Within PBE+D3(BJ), CuAu-ordered InGaP2 (space group P-4m2) is found to have a calculated band gap of 0.96 eV. Measurements on InGaP2 (phase not stated) find a band gap of 1.86 eV (lattice-matched to GaAs; varies with ordering).

Within HSEsol, cubic BTO is found to have a calculated band gap of 3.19 eV. In the lab, BaTiO3 (Pm-3m) shows a band gap of 3.41 eV (thermal gap from high-temperature equilibrium conductivity (above 600 C), conductivity minimum vs PO2).

Within HSE06@PBE, AgSbSeTe (space group P3m1) (under biaxial strain of +1% in the (0001) plane) (remark: doubtful: the step to a band edge, which was taken from another method's bands, may not hold here) is found to have a calculated band gap of 0.53 eV.

Within GFN1-xTB (tight binding), B5N2P3 (space group Imm2) (+3% biaxial strain in the (010) plane) is found to have a calculated band gap of 1.89 eV.

BN2Sc (space group Pmma) was studied in rVV10, where its calculated band gap equals 0.49 eV.

S3SeSnZr (space group P3m1) was studied in r2SCAN0, where its calculated band gap equals 2.04 eV.

Ge2InS5Sb (space group P3m1) (constrained to the Ge2SbGaS5 lattice) was studied in rev-vdW-DF2, where its calculated band gap equals 0.51 eV.

Within RPBE, CuGaSSe (space group Cc) (under biaxial strain of +1.2% in the (100) plane) is found to have a calculated band gap of 0.32 eV. Experiment gives unstrained CuGaSSe (I-42d) a band gap of 2.08 eV (experimental value quoted from Samanta).